First-principles data

[GW (G0W0@HSE06)] RbKNaTaSe4 in I-4, No. 82: computed bandgap energy = 4.09 eV
[DFT (r2SCAN)] Ag2CaSnS4 in I-42m: computed direct band gap = 1.443 eV
[DFT (PBEsol)] ZrPdAg2 in I4/mmm, No. 139: bulk modulus = 148 GPa
[AM05] Hf3Si in Pm-3m (remark: doubtful): density of states within about 0.2 eV of the Fermi energy = 0.838 states/eV per atom
[HISS] Hf2Zr2O in P-3m1, No. 164: computed bandgap energy = 0.00 eV
[OFR2] MoNi3 in Pmmm: mean atomic volume = 11.6 A^3/atom [measured: MoNi3 (Pmmn): volume 11.90 Å³/atom (diffraction)]
[HSE12s] Ag2AuIn in P4/mmm: density of states within about 0.2 eV of the Fermi energy = 0.239 states/eV per atom, mean magnitude of the group velocity on the Fermi surface = 14.18 10⁵ m/s
[DFT (PBEsol)] In2GaAl3Sb6 in P31m, No. 157: minimum optical phonon frequency ω_min at the Γ point (imaginary modes negative) = 36.79 cm-1
[MACE-MPA-0 (machine-learned potential)] MgPdCuGa in F-43m: minimum optical phonon frequency ω_min at the Γ point (imaginary modes negative) = 96.31 cm-1
[DFT (r2SCAN)] Ca2Y4SO7 in R3m, No. 160 (remark: without LO-TO splitting): highest optical phonon frequency at Γ = 527 cm-1
[SevenNet-l3i5 (machine-learned potential)] TiNbRh2Pt2Zn2 in C222, No. 21: bulk modulus = 201 GPa
[r2SCAN+D3(BJ)] BiTeF in P3m1, No. 156, +1.6% uniaxial strain along [11-20]: total energy per atom referenced to zero strain = 1.299 meV atom⁻¹, σ (uniaxial, tension positive) = 1.047 GPa